DFT results

1. CdZn₅S₅Se (space group No. 156), -1.6% biaxial strain in the (10-10) plane: PET-OMat-S (machine-learned potential) volume 21.3 Å³ per atom
2. Ge: PET-MAD-S 1.6 (machine-learned potential) Vickers hardness (empirical estimate) 5.422 GPa, longitudinal speed of sound in a polycrystal 4.533 km/s, transverse speed of sound in a polycrystal 2.617 km/s, elastic Debye temperature 304.1 K [measured: Knoop hardness = 800 kgf/mm² (diamond, 298 K), longitudinal speed of sound = 5.41 km/s, transverse speed of sound = 3.18 km/s (298 K, quasi-isotropic), Debye temperature = 370 K (diamond)]
3. Co (space group No. 225), +1.5% uniaxial strain along [111]: DFT (PBE) density of states within about 0.2 eV of the Fermi level 1.195 states/eV per atom, mean Fermi velocity 3.649 10⁵ m/s, spin polarisation near the Fermi level -74.90 %, largest spin moment on one atom 1.684 μB, energy relative to the unstrained cell 2.423 meV/atom, uniaxial stress, positive in tension 4.996 GPa [measured: Co (cubic close-packed (fcc), nanocrystalline, Fm-3m): ordered moment = 1.8 μB (film, 21.6 nm, for Co, 300 K, SQUID magnetometry)]
4. Nb₃TiN₄ (niobium titanium nitride) (space group No. 187), on the lattice of Nb3VN4: DFT (PBE) mean distance to the nearest neighbour 2.190 Å, mean distance from the Ti site to its 6 nearest neighbours 2.168 Å
5. PtFe3 (space group R-3m): DFT (PBEsol) computed band gap 0.00 eV
6. Ni (space group Fm-3m): DFT (PBEsol) elastic constant C12 188.0 GPa, elastic constant C44 152.0 GPa, largest spin moment on one atom 0.662 μB, Poisson's ratio (Hill average) 0.297, longitudinal speed of sound in a polycrystal 6.354 km/s, transverse speed of sound in a polycrystal 3.416 km/s [measured: C12 = 152 GPa (fcc, single crystal), C44 = 124 GPa (fcc, single crystal), ordered moment = 0.6 μB (for Ni, reduced to saturation at 0 K), Poisson's ratio = 0.31 (fcc, 298 K), longitudinal speed of sound = 5480 m/s, or 5.48 km/s (polycrystal, unmagnetized), transverse speed of sound = 2.989 km/s (polycrystal, ultrasonic)]
7. AlB₃N₃As (space group No. 44), on the lattice of AlB3N3P: HSE06@PBE computed smallest direct gap 2.942 eV
8. ScNbO₄ (scandium niobium oxide) (space group No. 115), at 5 GPa: DFT (PBEsol) volume 10.1 Å³ per atom
9. TaSi₇C₄Ge₄ (space group No. 156): DFT (PBEsol) density 5.068 g/cm³, mean distance to the nearest neighbour 2.148 Å, lattice constant a 3.087 Å, lattice constant c 28.43 Å, mean distance from the Ta site to its 3 nearest neighbours 2.066 Å
10. TiGe (titanium germanide) (space group No. 216): HSEsol (remark: doubtful: the step to a band edge, which was taken from another method's bands, may not hold here) computed band gap 0.72 eV
11. MoReTe₄ (molybdenum rhenium telluride) (space group No. 8): rev-vdW-DF2 density 8.514 g/cm³, mean distance to the nearest neighbour 2.703 Å, lattice constant a 14.76 Å, lattice constant b 3.411 Å, lattice constant c 6.237 Å, β of the conventional cell 100.1 °
12. bcc Ta: rSCAN density of states within about 0.2 eV of the Fermi level 1.264 states/eV per atom, mean Fermi velocity 6.154 10⁵ m/s
13. Sb2Te3 (space group R-3m): PBE+D3(BJ) volume 31.4 Å³ per atom [measured: volume = 31.97 Å³/atom (302 K, diffraction)]
14. Pb₃Ti₂O₇ (lead titanium oxide) (space group No. 139): LAK computed smallest direct gap 2.399 eV
15. Tl₂Cu₂Cl₃Br₃ (space group No. 8): PET-OMat-S (machine-learned potential) (remark: without LO-TO splitting) top optical phonon 280 cm⁻¹
16. SnWTe₄ (tin tungsten telluride) (space group No. 187), +3% biaxial strain in the (0001) plane: rev-vdW-DF2 lattice constant a 3.732 Å, lattice constant c 14.76 Å, density 7.582 g/cm³, mean distance to the nearest neighbour 2.928 Å, shortest distance from W to its first shell of neighbours 2.779 Å, longest distance from W to its first shell of neighbours 2.779 Å
17. intermetallic MoAg (space group No. 65), +2.4% uniaxial strain along [100]: DFT-LDA density of states within about 0.2 eV of the Fermi level 0.666 states/eV per atom, mean Fermi velocity 5.894 10⁵ m/s
18. intermetallic MoOs₂Al (space group No. 225): DFT-LDA lowest optical phonon at the zone centre (negative if imaginary) 181.1 cm⁻¹
19. CdSnO₃ (cadmium tin oxide) (space group No. 155): DFT (PBEsol) volume 12.9 Å³ per atom
20. InGaO₃ (indium gallium oxide) (space group No. 148), +1% uniaxial strain along [1-100]: DFT (PBEsol) energy relative to the unstrained cell 0.685 meV/atom, uniaxial stress, positive in tension 2.095 GPa
21. gamma-SnF2 (space group P41212), +4.5% uniaxial strain along [001]: PET-OMat-S (machine-learned potential) volume 19.9 Å³ per atom [measured: unstrained SnF2 (P212121): volume = 18.11 Å³/atom (diffraction)]
22. Bi2O2Te (space group I4/mmm), on the lattice of Bi2O2Se: DFT-LDA computed band gap 0.00 eV
23. Sr₂BiNbO₆ (strontium bismuth niobium oxide) (space group No. 38): HSE06@PBE computed smallest direct gap 4.732 eV
24. hexagonal close-packed Ir, -3% biaxial strain in the (0001) plane: GFN1-xTB (tight binding) (remark: without LO-TO splitting) top optical phonon 96 cm⁻¹
25. Co₄PtGe (cobalt platinum germanide) (space group No. 187): DFT (PBEsol) energy of formation 0.00 eV per atom
26. Nb3Sb (space group Pm-3n), +1.6% biaxial strain in the (001) plane: DFT (PBEsol) density 9.078 g/cm³, mean distance to the nearest neighbour 2.698 Å, shortest distance from Nb to its first shell of neighbours 2.590 Å, longest distance from Nb to its first shell of neighbours 3.246 Å, strain normal to the (001) plane -1.062 % [measured: unstrained Nb3Sb (β-W, Pm-3n): density = 9.126 g/cm³]
27. Pt₂IrNiSi₄ (platinum iridium nickel silicide) (space group No. 6): DFT (PBEsol) density of states within about 0.2 eV of the Fermi level 0.253 states/eV per atom
28. Ti₂PdNiSi₄ (titanium palladium nickel silicide) (space group No. 6): PET-OMat-S (machine-learned potential) lowest optical phonon at the zone centre (negative if imaginary) 88.11 cm⁻¹
29. CuCoCrF6 (space group P42nm): r2SCAN meta-GGA net moment 0.00 μB per atom
30. K₆CoGe₂O₈ (space group No. 2): r2SCAN meta-GGA net moment 0.18 μB per atom
31. WMo₂HfTe₈ (tungsten molybdenum hafnium telluride) (space group No. 6): rev-vdW-DF2 volume 26.7 Å³ per atom
32. pyrite-type RuS₂ (space group No. 205), -0.75% biaxial strain in the (001) plane: TPSS computed smallest direct gap 1.012 eV [measured: unstrained RuS2 (Pa-3): smallest direct gap = 1.85 eV]